At the HSE12s+SOC level, LaSc5N6 (P-3m1, trigonal) shows an average volume per atom of 12 Å³ per atom. According to DFT (r2SCAN), Si (Ia-3) (-0.8% biaxial strain in the (001) plane) has an average volume per atom of 18 Å³ per atom. Measurements on unstrained Si (Ia-3) find a volume of 18.26 Å³/atom (diffraction). According to r2SCAN+D4, Hg3ZnSe4 (R3m, rhombohedral) (+1% isotropic strain within the (11-20) plane) has an average volume per atom of 28 Å³ per atom. According to DFT (r2SCAN), CuAuAl2S4 (I-4) has an average volume per atom of 20 Å³ per atom. At the vdW-DF-cx level, InAlSe3 (C2/m, monoclinic) shows an average volume per atom of 27 Å³ per atom. At the DFT (PBEsol) level, Hf6CNO (P312, trigonal) (-3% strain applied along the [1-100] axis) shows an average volume per atom of 15 Å³ per atom. At the MACE-MPA-0 (machine-learned potential) level, RbNaS (P-6m2, hexagonal) shows an average volume per atom of 31 Å³ per atom. In experiments on RbNaS (P4/nmm), the volume is 27.78 Å³/atom (diffraction). At the PET-MAD-S 1.6 (machine-learned potential) level, W3Mo3SnGe (R3, rhombohedral) shows an average volume per atom of 16 Å³ per atom. According to Stillinger-Weber (force field), CdHgZn2S4 (Cm, monoclinic) (+1.5% strain applied along the [010] axis) has an average volume per atom of 22 Å³ per atom. According to HSEsol, TiTa2B4 (Immm) has an average volume per atom of 10 Å³ per atom. According to Vashishta (force field), SiO2 (silicon dioxide) (P6_322, hexagonal) (+2.4% strain applied along the [0001] axis) has an average volume per atom of 15 Å³ per atom. Experimentally, unstrained SiO2 (P3221) has a volume of 12.56 Å³/atom (diffraction). At the SevenNet-l3i5 (machine-learned potential) level, B4PAsSb2 (I-42m, tetragonal) (+1.5% isotropic strain within the (001) plane) shows an average volume per atom of 15 Å³ per atom. According to Stillinger-Weber (force field), Cd3STe2 (Imm2, orthorhombic) (-3% isotropic strain within the (001) plane) has an average volume per atom of 30 Å³ per atom. According to BEEF-vdW, Ca2Cu2PAs (P-6m2, hexagonal) (+1.6% strain applied along the [1-100] axis) has an average volume per atom of 20 Å³ per atom. At the MACE-MPA-0 (machine-learned potential) level, MgCd2HgTe4 (P-42m, tetragonal) (at a pressure of 2 GPa) shows an average volume per atom of 35 Å³ per atom. According to PBEsol+D3(BJ), MgHg3S2Te2 (Amm2, orthorhombic) has an average volume per atom of 28 Å³ per atom. At the hybrid DFT (HSE06) level, TiVGe (I4/mmm, tetragonal) (-0.5% strain applied along the [100] axis) shows an average volume per atom of 15 Å³ per atom. At the mBEEF level, Ta4Nb3 (I4/mmm, tetragonal) shows an average volume per atom of 17 Å³ per atom. According to PET-MAD-S 1.6 (machine-learned potential), CGe2Pb4Si (I-42m, tetragonal) has an average volume per atom of 28 Å³ per atom. According to MACE-MPA-0 (machine-learned potential), MnPt2 (Immm, orthorhombic) (remark: not the ground state) has an average volume per atom of 15 Å³ per atom. According to DFT (PBEsol), PbHgSTe (Cm) has an average volume per atom of 28 Å³ per atom. At the DFT (PBEsol) level, Sr4PdPt3As4 (C2) shows an average volume per atom of 23 Å³ per atom. At the PET-OMat-S (machine-learned potential) level, BeNaAgSiSe4 (I-4, tetragonal) shows an average volume per atom of 24 Å³ per atom. At the PET-OMat-S (machine-learned potential) level, B19 TiAu (Pmma, orthorhombic) (+0.5% isotropic strain within the (001) plane) shows an average volume per atom of 17 Å³ per atom. In the lab, unstrained TiAu (Pm-3m) shows a volume of 17.23 Å³/atom (diffraction).